First-principles data

| Crystal | Symmetry | Method | MLIP-relaxed volume (no DFT relaxation) [A^3/atom] | MLFF formation energy E_form of the MLFF-optimised structure without DFT re-optimisation [eV atom⁻¹] | ΔE_MLIP vs. competing phases (MLIP-relaxed, not DFT-relaxed) [meV atom⁻¹] | measured |
|---|---|---|---|---|---|---|
| GaMnBi2O6 | P2_1/m, no. 11 | a learned potential, on a structure that the potential relaxed and DFT didn't | 14.08 | -1.593 | 84 | - |
| Be2BaP2 | I4/mmm, no. 139 | a learned potential, on a structure that the potential relaxed and DFT didn't | 17.71 | -0.879 | -170 | - |
| Li14N5 | R-3m, no. 166 | a learned potential, on a structure that the potential relaxed and DFT didn't | 10.64 | -0.375 | 65 | - |
| Ti2CuNaO6 | Cmmm, no. 65 | a learned potential, on a structure that the potential relaxed and DFT didn't | 10.61 | -2.360 | 82 | - |
| Lu2NaHF6 | P-6, no. 174 | a learned potential, on a structure that the potential relaxed and DFT didn't | 11.72 | -3.621 | 33 | - |
| CoMgN | Pnma, no. 62 | a learned potential, on a structure that the potential relaxed and DFT didn't | 10.75 | -0.217 | 289 | - |
| LiNa3Ge2O6 | C2/m, no. 12 | a learned potential, on a structure that the potential relaxed and DFT didn't | 9.69 | -2.090 | 36 | - |
| ScLa2As2 | P4/mbm, no. 127 | a learned potential, on a structure that the potential relaxed and DFT didn't | 25.46 | -1.331 | 77 | - |
| Ni3GeO5 | C2/m, no. 12 | a learned potential, on a structure that the potential relaxed and DFT didn't | 9.88 | -1.493 | 65 | - |
| HfBrCl | Pnma, no. 62 | a learned potential, on a structure that the potential relaxed and DFT didn't | 23.62 | -1.553 | 62 | - |
| Na3Ge4SbO12 | C2/m | a learned potential, on a structure that the potential relaxed and DFT didn't | 10.11 | -1.898 | 112 | - |
| Mn2CuKCl6 | R32, no. 155 | a learned potential, on a structure that the potential relaxed and DFT didn't | 22.58 | -1.556 | 73 | - |
| MgCu3S4 | R3m, no. 160 | a learned potential, on a structure that the potential relaxed and DFT didn't | 17.00 | -0.546 | 79 | - |
| LiTlBF5 | P-1 | a learned potential, on a structure that the potential relaxed and DFT didn't | 15.54 | -2.834 | 70 | - |
| sodium germanate | C2/m, no. 12 | a learned potential, on a structure that the potential relaxed and DFT didn't | 10.27 | -1.996 | 80 | Na2GeO3 (Cmc21): volume = 13.78 Å³/atom (diffraction) |
| barium hexafluoronickelate(IV) | F-43m, no. 216 | a learned potential, on a structure that the potential relaxed and DFT didn't | 15.43 | -2.593 | 26 | - |
| CrCoPO5 | C2/c, no. 15 | a learned potential, on a structure that the potential relaxed and DFT didn't | 10.66 | -2.228 | 3 | - |
| BiLi11O8 | C2/m, no. 12 | a learned potential, on a structure that the potential relaxed and DFT didn't | 8.85 | -1.936 | 13 | - |
| Ga2CuLi | F-43m, no. 216 | a learned potential, on a structure that the potential relaxed and DFT didn't | 14.21 | -0.143 | 117 | - |
| AlRb3C8Cl6 | P1, no. 1 | a learned potential, on a structure that the potential relaxed and DFT didn't | 21.50 | -1.175 | 25 | - |
| CoMn2Y3Si3 | P4/nmm, no. 129 | a learned potential, on a structure that the potential relaxed and DFT didn't | 17.98 | -0.655 | 0.0 | - |